Computed values

formula	space group	system	theory	result	observed
rhombohedral Hf-Cu-Ag-Zn compound HfCuAg3Zn	R3m	-	r2SCAN	density of states within about 0.2 eV of the Fermi energy 0.252 states/eV per atom	-
tetragonal La-Ti-Pd-Rh compound LaTi2PdRh	I4mm	-	PBEsol	density of states within about 0.2 eV of the Fermi energy 0.825 states/eV per atom; isotropic shear modulus μ (Hill approximation) 34.29 GPa; Hill-averaged Young's modulus 93.72 GPa; c11 184.6 GPa; c12 85.60 GPa; c13 92.33 GPa	-
hexagonal close-packed Al	-	-	rSCAN	density of states within about 0.2 eV of the Fermi energy 0.386 states/eV per atom; mean magnitude of the group velocity on the Fermi surface 15.38 10⁵ m/s; direction-averaged Drude plasma frequency 12.78 eV; basal-plane Drude plasma energy ħω_p 12.52 eV; unscreened plasma frequency along c 13.30 eV; ρ0λ averaged over transport directions 4.902 10⁻¹⁶ Ω m²	Al (Fm-3m): plasma energy 15 eV, plasma energy 12.3 eV (Drude fit to optical data), product of resistivity and mean free path 7.6 10⁻¹⁶ Ω m² (single crystal, by Fuchs' model, residual resistivity against thickness)
rhombohedral Sc-Zn-Al compound Sc4Zn3Al	R-3m	-	revTPSS	density of states within about 0.2 eV of the Fermi energy 0.778 states/eV per atom	-
cubic BaLaSc2O6 (barium lanthanum scandium oxide)	Fm-3m	-	PBEsol	density of states within about 0.2 eV of the Fermi energy 0.766 states/eV per atom; isotropic shear modulus μ (Hill approximation) 71.60 GPa; Hill-averaged Young's modulus 184.9 GPa; c11 283.5 GPa; c12 79.58 GPa; c44 56.34 GPa	-
HfTaIn4	P4/mmm	+2% biaxial strain in the (001) plane, other dimensions held	HSE06	density of states within about 0.2 eV of the Fermi energy 0.436 states/eV per atom; ΔE vs. the undeformed cell 10.39 meV atom⁻¹; average in-plane normal stress (+ tensile, − compressive) 3.494 GPa	-
ScInCdAl	Pmmm	-	revTPSS	density of states within about 0.2 eV of the Fermi energy 0.345 states/eV per atom	-
IrAl	Pm	-	HSE06	density of states within about 0.2 eV of the Fermi energy 0.302 states/eV per atom	-